Computed values

rutile-type nickel difluoride by vdW-DF2 -> bulk modulus 104 GPa; vs measured: bulk modulus = 119.7 GPa (single crystal, Voigt-Reuss-Hill average of measured single-crystal constants)
elpasolite caesium silver bismuth chloride by B3LYP -> isotropic shear modulus 6.84 GPa, isotropic Young's modulus 18.5 GPa, isotropic Poisson's ratio 0.354, elastic constant C11 29.3 GPa, elastic constant C12 16.9 GPa, elastic constant C13 16.9 GPa; vs measured: C11 = 42.8 GPa (single crystal, 293 K, Brillouin light scattering), C12 = 21.2 GPa (single crystal, 293 K, Brillouin light scattering)
CdCl2-type nickel dichloride by PBEsol+U (remark: of the electrons alone, at long wavelengths, on the crystal relaxed again in that, with a U of 6.2 eV on Ni; relaxed again to a c axis 9% longer than its ground state's) -> refractive index 1.88, birefringence 0.322
lanthanum orthovanadate (LaVO₄) [P2₁/c] by r2SCAN+rVV10 (remark: the highest of several in any direction) -> LO phonon at Γ 949 cm⁻¹
chalcopyrite zinc silicon diphosphide [I4̄2d] by optB88-vdW -> isotropic shear modulus 54.4 GPa, isotropic Young's modulus 134 GPa, isotropic Poisson's ratio 0.235, elastic constant C11 135 GPa, elastic constant C12 56.6 GPa, elastic constant C13 61.4 GPa
delafossite LaCuO2 [R-3m] by revPBE+D3 (remark: the highest polar mode's) -> TO phonon at Γ 597 cm⁻¹
thallium vanadium sulfide (Tl₃VS₄) [I4̄3m], geometry: r2SCAN-rVV10 by hybrid DFT (HSE06) -> calculated band gap 2.75 eV; vs measured: band gap = 1.8 eV
ceria (cerium(IV) oxide) by BLYP -> elastic constant C33 312 GPa, elastic constant C44 44.0 GPa, elastic constant C66 44.0 GPa; vs measured: C44 = 60 GPa (fluorite, single crystal, 298 K)
RbCuZrSe3 [Cmcm] by MS2 -> lattice constant a 3.885 Å, lattice constant b 15.370 Å, lattice constant c 10.131 Å; vs measured: a = 3.895 Å (single crystal, 293 K, single-crystal X-ray diffraction, on the paper's own axes)
dipotassium telluride (K₂Te) [Fm3̄m], geometry: r2SCAN-rVV10 by G0W0@r2SCAN -> calculated least direct gap 4.05 eV
hcp Ho [P63/mmc] by r2SCAN+rVV10 -> bulk modulus 44 GPa; vs measured: bulk modulus = 39.6 GPa
olivine-type Mg₂GeSe₄, based on the r2SCAN crystal structure by G0W0@r2SCAN, plus r2SCAN's shift by spin-orbit coupling -> calculated least direct gap 3.07 eV; vs measured: band gap = 2.02 eV (orthorhombic, single crystal)
alpha-K₂Hg₃Sn₂S₈ by optB86b-vdW -> volume 27.3 Å³ per atom; vs measured: volume = 27.20 Å³/atom (293 K, diffraction)
Ce2O3 [P-3m1], on the r2SCAN+U structure by PBE0 -> calculated least direct gap 3.76 eV; vs measured: band gap = 2.4 eV (optical measurement)
ErBiW₂O₉ [Pnma] by MS2 -> formation energy -2.33 eV per atom
holmium manganite (HoMnO₃) [P6₃cm] by RPBE -> formation energy -2.55 eV per atom
LaV₂Al₂₀ [Fd3̄m] by vdW-DF-cx -> formation energy -0.22 eV per atom
zinc-blende GaP [F-43m] by DFT (LDA) -> calculated least direct gap 1.88 eV; vs measured: smallest direct gap = 2.8 eV (zincblende, Γ15v to Γ1c)
Tl₂Hg₃Se₄ [C2/c], geometry: r2SCAN-rVV10 by an optimally tuned hybrid with spin-orbit coupling -> calculated band gap 1.82 eV; vs measured: optical gap = 1.57 eV (at an unstated temperature)
m-lanthanum orthoniobate by DFT (LDA) -> lattice constant a 7.158 Å, lattice constant b 11.266 Å, lattice constant c 5.101 Å, cell angle β 129.74 degrees; vs measured: a = 7.358, b = 11.538, c = 5.213 Å (single crystal, single-crystal X-ray diffraction, on the paper's own axes)
tellurium(IV) chloride (TeCl₄) [C2/c] by vdW-DF3-opt2 -> formation energy -0.78 eV per atom; vs measured: formation enthalpy = -326.4 kJ/mol (298 K)
RbSn₂Br₅ [I4/mcm] by RPBE -> calculated least direct gap 2.70 eV; vs measured: optical gap = 3.2 eV (powder, optical spectroscopy)
Tl2Hg3Te4 [C2/c] by B3LYP (remark: it relaxed far from the starting structure) -> volume 45.0 Å³ per atom; vs measured: volume = 31.42 Å³/atom (293 K, diffraction)
gahnite (zinc aluminate) by hybrid DFT (HSE06) (remark: without LO-TO splitting) -> highest zone-center phonon 785 cm⁻¹; vs measured: highest zone-centre phonon = 758 cm⁻¹ (single crystal, Raman)